Relaxed structures from a DFT study of Cr on Si's site in Si3N4 (P63/m)

They can include metastable forms and reference structures, such as a clean host or a free molecule. Learned potentials proposed many of the starting structures, and made any amorphous part.

A periodic cell (CrN48Si35, charge -3, atomic moments summing to 3.7 μB), relaxed in r2SCAN with forces of up to 0.23 eV/Å left:
84
Lattice="3.8028 -6.5866 5.8122 -7.6055 0 5.8122 -3.8028 -6.5866 -5.8122" pbc="T T T"
N -2.8 -8.739 -2.183
N -6.218 -6.442 -2.176
N -2.402 -4.612 -2.177
N -1.159 -11.002 -0.896
N -8.976 -6.817 -0.755
Si -6.153 -5.438 -0.758
Si -3.576 -9.286 -0.72
N -5.183 -8.591 -0.735
N -1.43 -6.789 -0.731
Si -1.586 -5.077 -0.729
N -4.732 -4.471 -0.691
N -1.367 -1.963 -0.73
N -7.596 -8.782 0.702
N -2.811 -8.732 0.719
N 0.008 -8.681 0.748
Si -5.99 -8.123 0.732
Si -1.354 -7.764 0.731
Si -8.971 -7.723 0.723
N -6.174 -6.394 0.719
N -2.381 -4.6 0.741
Si -3.976 -3.939 0.73
N -3.797 -2.217 0.74
Si -2.216 -1.509 0.719
Cr -0.242 -10.782 0.95
N -3.92 -11.021 2.124
Si -2.502 -12.016 2.203
Si -3.534 -9.335 2.183
N -5.167 -8.591 2.179
N -8.977 -6.807 2.191
N -1.438 -6.782 2.19
Si -6.198 -5.451 2.178
Si 1.412 -5.433 2.176
Si -9.17 -5.063 2.157
Si -1.567 -5.075 2.187
N -7.544 -4.402 2.239
N -4.787 -4.443 2.175
N 0.02 -4.389 2.186
Si -7.395 -2.691 2.182
Si 0.221 -2.671 2.18
N -1.377 -1.993 2.166
N -1.485 -10.751 2.519
N -6.244 -11.232 3.628
Si -0.222 -10.5 3.581
N -7.596 -8.791 3.613
N -2.841 -8.672 3.648
Si -6 -8.138 3.634
Si 1.575 -8.118 3.617
Si -8.972 -7.753 3.642
Si -1.386 -7.749 3.629
N -6.166 -6.4 3.633
N 1.349 -6.414 3.598
N -2.425 -4.623 3.633
Si -4.006 -3.928 3.62
N -6.58 -2.187 3.638
N -3.802 -2.223 3.604
Si -2.209 -1.551 3.629
Si -5.178 -1.176 3.623
Si -7.837 -10.516 3.659
N -0.004 -8.778 3.694
N -3.712 -10.98 4.989
Si -5.32 -11.657 5.058
Si -3.594 -9.261 5.076
N -5.172 -8.569 5.091
N -1.421 -6.803 5.093
Si -6.21 -5.443 5.083
Si 1.363 -5.432 5.054
Si -1.61 -5.084 5.091
N -7.593 -4.397 5.102
N -4.833 -4.389 5.057
N -0.043 -4.405 5.083
Si -7.393 -2.679 5.087
N -5.938 -11.183 6.495
N -2.778 -8.79 6.539
Si -6.052 -8.128 6.54
Si -1.378 -7.768 6.53
N -6.117 -6.359 6.53
N 1.337 -6.392 6.533
N -2.49 -4.664 6.515
Si -4.034 -3.905 6.519
N -6.576 -2.171 6.536
N -5.154 -8.549 7.998
N -1.446 -6.825 7.981
Si -1.671 -5.098 7.978
N -4.816 -4.39 7.959

A periodic cell (CrN48Si35, charge +2), relaxed in DD-RSH-CAM with forces of up to 0.13 eV/Å left:
84
Lattice="3.8028 -6.5866 5.8122 -7.6055 0 5.8122 -3.8028 -6.5866 -5.8122" pbc="T T T"
N -2.779 -8.782 -2.17
N -6.19 -6.383 -2.169
N -2.414 -4.613 -2.163
Si -3.98 -3.897 -2.102
N -1.02 -11.042 -0.804
Si -3.607 -9.262 -0.728
N -5.175 -8.551 -0.721
N -9.025 -6.795 -0.727
N -1.428 -6.787 -0.729
Si -6.198 -5.434 -0.713
Si -1.578 -5.06 -0.699
N -4.806 -4.411 -0.694
N -1.378 -1.969 -0.73
Cr -0.306 -10.453 0.726
N -7.6 -8.773 0.729
N -2.754 -8.809 0.73
N -0.003 -8.712 0.724
Si -6.013 -8.098 0.726
Si -8.987 -7.754 0.726
Si -1.423 -7.695 0.732
N -6.191 -6.375 0.733
N -2.416 -4.609 0.738
N -3.797 -2.194 0.722
Si -2.205 -1.532 0.73
Si -3.998 -3.907 0.754
Si -5.406 -11.666 2.15
Si -2.5 -12.06 2.194
N -3.817 -10.975 2.176
Si -3.61 -9.257 2.183
N -5.184 -8.553 2.18
N -9.032 -6.795 2.18
N -1.421 -6.785 2.19
Si -6.197 -5.432 2.183
Si 1.389 -5.417 2.169
Si -1.585 -5.055 2.19
N -7.589 -4.389 2.181
N -4.813 -4.405 2.188
N 0.008 -4.391 2.185
Si -7.386 -2.67 2.18
Si 0.212 -2.677 2.179
N -1.369 -1.965 2.184
N -1.022 -11.04 2.256
Si -9.134 -5.09 2.254
N -6.223 -11.204 3.616
Si -7.786 -10.478 3.554
N -7.61 -8.774 3.646
N -2.781 -8.775 3.626
N -0.004 -8.782 3.615
Si -6.01 -8.095 3.631
Si 1.598 -8.117 3.627
Si -9.005 -7.746 3.641
Si -1.391 -7.737 3.634
N -6.191 -6.378 3.635
N 1.419 -6.39 3.617
N -2.422 -4.607 3.633
Si -4.005 -3.904 3.632
N -6.594 -2.165 3.629
N -3.802 -2.188 3.632
Si -2.208 -1.53 3.636
Si -5.187 -1.164 3.621
Si -5.332 -11.679 5.011
N -3.785 -10.977 5.08
Si -3.585 -9.258 5.084
N -5.191 -8.587 5.087
N -1.396 -6.793 5.084
Si 1.303 -5.474 5.067
Si -6.215 -5.416 5.078
Si -1.608 -5.07 5.079
N -7.601 -4.387 5.085
N -4.821 -4.397 5.071
N -0.012 -4.391 5.09
Si -7.395 -2.67 5.084
N -6.196 -11.238 6.538
N -2.789 -8.761 6.536
Si -5.978 -8.066 6.533
Si -1.377 -7.749 6.532
N -6.17 -6.362 6.532
N 1.417 -6.378 6.537
N -2.433 -4.615 6.528
Si -4.012 -3.901 6.51
N -6.59 -2.171 6.538
N -5.192 -8.59 7.979
N -1.396 -6.795 7.984
N -4.812 -4.403 7.961
